Computed values

Formula; Space group; System; Theory; Remark; Result; measured
N1 O2 Sc3; P-3m1; -; r²SCAN; -; "D_calc 4.50 g/cm³; decomposition energy ΔEd (compound minus competing phases) 37 meV per atom; energy of cohesion 6.64 eV/atom; D(EF) 0.32 per eV per atom"; -
As12 O20 Si1; I-4; -; HSE06; -; formation energy from the elements -1.33 eV/atom; -
Bi1 F1 O2; P4/mmm; -; r²SCAN, from the Fermi surface; -; mean plasma frequency 3.27 eV; -
AuAlGeTe4; I-4; -; HSE06+D3; -; "calculated min. direct gap 1.12 eV; D_calc 6.51 g/cm³; decomposition energy ΔEd (compound minus competing phases) 42 meV per atom"; -
Ge5 S18; P2; carriers: holes; HSE06; or more; HSE06 hole effective mass along the heaviest direction 50 mₑ; -
La1 S2 Tl1; R-3m; temperature: 300; HSE06; -; c-axis κl at T = 300 K obtained by solving the BTE at the HSE06 level 0.57 W m-1 K-1; -
Ca3Cu2Zn2Sb4; P-3m1; -; HSE06; -; calculated band-gap energy 0.20 eV; -
delafossite cuprous chromite; -; -; r²SCAN+U; -; formation energy from the elements -1.76 eV/atom; formation enthalpy = -670.8 kJ/mol, or -1.738 eV/atom (delafossite 3R, powder, 298 K, third-law analysis of literature emf data with measured heat capacity)
Cd1 Mg3 Sb4; P2_1; temperature: 300, bands: hse06, carriers: electrons, doping: 19; AMSET without the carriers' screening of phonons (r²SCAN's bands fitted to HSE06's, without spin-orbit coupling); -; "AMSET thermopower at n = 10¹⁹ cm⁻³ and T = 300 K -284 μV/K; peak n-type thermoelectric power factor S²σ at 300 K from AMSET 37.2 μW/(cm K²); AMSET-calculated best-axis power factor (PF) at 300 K, maximized over electron concentration 48.1 μW/(cm K²); ratio of the maximum n-type power factor along the best axis to the worst-axis power factor at the same carrier concentration (AMSET, 300 K) 2.1; maximum figure of merit zT under electron doping at 300 K using an assumed lattice thermal conductivity 0.63"; -
Cs4 Pb1 Sn1 Zn2; Pmmn; temperature: 300; Boltzmann equation in r²SCAN; -; "r²SCAN-calculated mean κph at 300 K 0.40 W m-1 K-1; r2SCAN BTE phonon thermal conductivity κph in the direction of poorest heat conduction at 300 K 0.34 W m-1 K-1; κL anisotropy (max/min) at 300 K from the r²SCAN phonon BTE 1.34; average phonon linewidth-to-frequency ratio at 300 K from the Boltzmann transport equation with r2SCAN 5.30 %; wave-like tunneling fraction of the lattice thermal conductivity at 300 K from the Boltzmann transport equation with r2SCAN 21.00 %"; -
Ge4S5; P-3m1; -; PBEsol; -; "minimum directional plasma frequency 2.08 eV; maximum plasma frequency over all directions 3.35 eV; plasma frequency ωp along a 3.35 eV; unscreened plasma frequency along b 3.35 eV; plasma frequency along the c axis 2.08 eV; root mean square Fermi velocity 4.84 10⁵ m/s"; -
boron subphosphide; R-3m; -; r²SCAN; -; formation energy from the elements -0.33 eV/atom; "formation enthalpy = -129.7 kJ/mol (298 K, from white phosphorus; uncertainty up to 25 kcal/mol; assumed Debye temperature used, vapour equilibrium)"
Cu3 O6 V1; Cmc2_1; -; HSE06, on the structure from r²SCAN+U, of the electrons alone, at long wavelengths; -; "linear birefringence 0.491; n 2.183"; -
Cu3 Ni2 O6 V1; C2/m; double counting: following, bands: r2scan, kelvin: 600, wavelength: 633; r²SCAN+DMFT at 600 K with no U on the anions; -; "633 nm optical reflectivity within DMFT 22 %; α_DMFT(λ = 633 nm) 12.7 per μm; photon energy at α = 5 × 10⁴ cm⁻¹ for an insulator in DMFT 1.3 eV; solar absorptance αs of the 200 nm insulating film (DMFT) 73 %"; -
MgNi2Al; Fm-3m; -; r²SCAN, Reuss's bound at 300 K; -; r2SCAN Reuss-averaged bulk modulus at 300 K 128.4 GPa; -
grossular (Ca3Al2Si3O12); -; -; r²SCAN; -; "exothermicity of the reaction with ice 0.00 eV per molecule; mass of H₂O taken up from ice in the first step relative to the material's initial mass 0.00 %"; -
beryllium phosphide; I-42d; -; HSE06; -; calculated band-gap energy 1.39 eV; -
B3 Fe1 Ta1; Cmcm; -; r²SCAN; -; "maximum local magnetic moment 1.70 Bohr magnetons; magnetization 0.00 T; magnitude of the spin polarisation of the Fermi-level density of states 0.00 %; energy gain of the FM state over the most stable alternative spin configuration -61 meV per magnetic atom"; -
F8 Sn1 V1; Pmna; -; r²SCAN+U+rVV10; -; bulk elastic modulus 31 GPa; -
Cr1 F6 Rh1; R-3; start: r²SCAN; G0W0 from r²SCAN; -; "Eg (G0W0/r2SCAN) 3.91 eV; smallest direct QP gap between same-spin bands from single-shot GW on r2SCAN 3.97 eV; CBM exchange splitting ΔEex (G₀W₀/r²SCAN) 0.19 eV; VBM spin splitting from G0W0 with an r2SCAN starting point 0.48 eV"; -
Ag1 As1 H2 In1 P1 Sr2; Pmna; -; r²SCAN; -; V/N 20.1 Å3/atom; -
Cd5 S1 Te4; R3m; -; strained cells' stresses (r²SCAN+rVV10); -; AMSET input longitudinal modulus 63 GPa; -
bismuth niobate; C2/c; -; r²SCAN; -; calculated band-gap energy 2.95 eV; BiNbO4 (Pnna): band gap = 3.08 eV (powder, diffuse reflectance)
α-bismuth tantalate; -; -; r²SCANh; -; total magnetic moment per atom 0.00 μ_B/atom; -
galena (lead sulphide); -; temperature: 300, bands: hse06, carriers: holes, doping: 19; AMSET (r²SCAN's bands fitted to HSE06's, with spin-orbit coupling); -; "AMSET thermopower at 300 K for 10¹⁹ cm⁻³ hole doping 115 μV/K; AMSET power factor S²σ at optimal hole doping at 300 K 20.0 μW/(cm K²); peak thermoelectric power factor (PF) for holes along the most favorable axis calculated with AMSET at 300 K 20.0 μW/(cm K²); best-to-worst-axis S²σ ratio at 300 K from AMSET, at the hole concentration that maximises the best-axis S²σ 1.0; figure of merit zT at 300 K and optimal hole doping, using an assumed value of κl 0.38"; -
Cd1 Ga12 P12 S1; R3; -; r²SCANh; -; calculated band-gap energy 2.38 eV; -
rubidium niobate; P4mm; -; HSE06; -; calculated band-gap energy 2.87 eV; -
Al2 C3 N6; R-3c; -; r²SCAN, quasi-harmonic to first order; -; "αV/3 at 300 K (r2SCAN) 5.5 ppm/°C; r²SCAN mean coefficient of linear thermal expansion (CLTE) between 300 and 1000 K 7.0 ppm/°C; mode-averaged Grüneisen parameter at 300 K calculated with the r²SCAN functional 0.67; constant-volume thermal pressure coefficient at 300 K from the r2SCAN functional 1.53 MPa/K"; -
Hf1 N8 Sc5 Ti2; C2/m; -; r²SCAN; -; V/N 10.9 Å3/atom; -
C1 Pr1 Si2 W2; P4/mmm; -; r²SCAN; -; V/N 16.2 Å3/atom; -
Al4 Ga2 Na1 Ni1; P4/mmm; -; PBEsol; -; V/N 17.5 Å3/atom; -
Ba2 Bi2 O7; Imma; temperature: 300; Boltzmann equation in PET-MAD, on a structure that the potential relaxed and DFT didn't; -; "mean lattice thermal conductivity κL at 300 K (BTE, machine learning potential) 3.20 W m-1 K-1; lattice thermal conductivity along the most conductive direction at 300 K from the Boltzmann transport equation with a machine-learned potential 3.53 W m-1 K-1; κL along the lowest-κ direction at 300 K (MLIP, BTE) 2.58 W m-1 K-1; κL anisotropy (max/min) at 300 K from the phonon BTE with an ML potential 1.37; isotopically pure mean κL at 300 K (MLIP, BTE) 3.20 W m-1 K-1; average phonon broadening relative to mode frequency at 300 K from the BTE with a machine-learning force field 3.15 %"; -